half-Heusler HfPdSn (F4̄3m, No. 216) by MS2 => volume 21 Å³/atom; vs measured: volume = 20.83 Å³/atom (diffraction)
Zr₂Ga (I4/mcm, No. 140) by vdW-DF2 => volume 22 Å³/atom; vs measured: volume = 20.39 Å³/atom (diffraction)